DFT results

Q: What does PBEsol give for RhS2 (space group Pa-3)?
A: The volume is 15.1 Å³ per atom.
In the lab, RhS2 (Pa-3) shows a volume of 14.40 Å³/atom (diffraction).

Q: What does PET-OMAD-S (machine-learned potential) give for zirconium titanium boride (ZrTi<sub>2</sub>B<sub>6</sub>) (space group #166)?
A: The volume is 9.0 Å³ per atom.

Q: What does GFN1-xTB (tight binding) give for zinc-blende gallium monoarsenide (space group #216) ((001) biaxial strain, ε = +2.4%)?
A: The volume is 24.6 Å³ per atom.
In the lab, unstrained GaAs (F-43m) shows a volume of 22.59 Å³/atom (diffraction).

Task: estimate the PET-MAD-S 1.6+D3(BJ) (machine-learned potential) result for magnesium mercury sulfide (MgHgS<sub>2</sub>) (space group #115).
Answer: volume 23.9 Å³ per atom

Task: estimate the PBEsol result for rock-salt zirconium(IV) carbide (space group #225) (external pressure of 6 GPa).
Answer: volume 12.4 Å³ per atom
In experiments on ZrC (Fm-3m) at ambient pressure, the volume is 12.98 Å³/atom (298 K, diffraction).

Task: estimate the LDA result for α-aluminium trifluoride (space group #167) (external pressure of 5 GPa).
Answer: volume 9.3 Å³ per atom
As measured, AlF3 (R-3c) at ambient pressure has a volume of 10.92 Å³/atom (diffraction).

Task: estimate the PBEsol result for scandium gallium aluminum nitride (ScGa<sub>2</sub>AlN<sub>4</sub>) (space group #65).
Answer: volume 9.6 Å³ per atom

Q: What does PBE+D3(BJ) give for rock-salt NaCl (-1.6% strain applied along the [110] axis)?
A: The volume is 21.9 Å³ per atom.
In experiments on unstrained NaCl (Fm-3m), the volume is 22.42 Å³/atom (295 K, diffraction).

Q: What does PBEsol give for scandium aluminum nitride (ScAl<sub>2</sub>N<sub>3</sub>) (space group #156) (+1% strain applied along the [0001] axis)?
A: The volume is 11.8 Å³ per atom.

Q: What does EAM (force field) give for intermetallic AlCoCu<sub>2</sub> (space group #99) (remark: doubtful: it relaxed to a cell whose proportions differ from the given one's by over 8%)?
A: The volume is 12.8 Å³ per atom.

Q: What does LDA give for zinc-blende CdS (space group F-43m)?
A: The volume is 24.1 Å³ per atom.
As measured, it has a volume of 24.81 Å³/atom (diffraction).

Q: What does PBEsol give for thallium tantalum selenide (space group #217)?
A: The volume is 29.8 Å³ per atom.

Task: estimate the MACE-MPA-0 (machine-learned potential) result for B2PSb (space group R3m) (+1.5% uniaxial strain along [0001]).
Answer: volume 15.2 Å³ per atom

Q: What does PBEsol give for GeSi<sub>3</sub> (space group #156)?
A: The volume is 20.6 Å³ per atom.

Task: estimate the PBEsol result for AsCa<sub>2</sub>I (space group #166).
Answer: volume 29.9 Å³ per atom
In experiments on it, the volume is 31.10 Å³/atom (diffraction).

Q: What does PBE give for C<sub>2</sub>SiTi (space group #156) (+1% strain applied along the [1-100] axis)?
A: The volume is 12.0 Å³ per atom.